DFT results

At the SevenNet-0 (machine-learned potential) level, In2BAlN4 (P3m1) shows a V/N of 12.3 A^3/atom. At the r2SCAN meta-GGA level, TiW2NbSi4 (Pmm2) shows a V/N of 14.9 A^3/atom. At the r2SCAN meta-GGA level, CuO (P42/mmc) shows a V/N of 10.8 A^3/atom. Experiment gives CuO (C2/c) a volume of 9.85 Å³/atom (diffraction). At the DFT (PBEsol) level, monoclinic Ni3PtSi4 (Pm, monoclinic) shows a V/N of 12.6 A^3/atom. At the SevenNet-0 (machine-learned potential) level, TlAlPAs (P3m1) shows a V/N of 26.2 A^3/atom. According to DFT (PBEsol), trigonal MgCd2S3 (P3m1, trigonal) (+3.6% biaxial strain in the (0001) plane) has a V/N of 25.0 A^3/atom. According to DFT (PBE), hexagonal InPtLa (P-62m, hexagonal) has a V/N of 24.3 A^3/atom. According to DFT (PBEsol), tetragonal ordered Ba0.5Ca0.5TiO3 (P4/mmm, tetragonal) has a V/N of 12.0 A^3/atom.